* Cs2SrSe2O8 [No. 166]: PBEsol ε_∞ (isotropic average) 2.963, polarization-averaged long-wavelength refractive index 1.721, birefringence n_∥ − n_⊥ relative to the optic axis -0.009
* Ta2HfW5 [No. 25]: r2SCAN calculated E_g 0.0 eV
* BaSi2 [No. 212], +1.5% uniaxial deformation along [001]: GW (G0W0 from r2SCAN) (remark: doubtful) calculated E_g 0.3 eV; vs measured: unstrained BaSi2 (orthorhombic BaSi2 type, Pnma): band gap 1.3 eV (300 K, indirect)
* BaS2 [No. 71], biaxially strained by +3.6% in the (010) plane: WC cell volume per atom 30 Å³/atom; vs measured: unstrained BaS2 (C2/c): volume 29.04 Å³/atom (diffraction)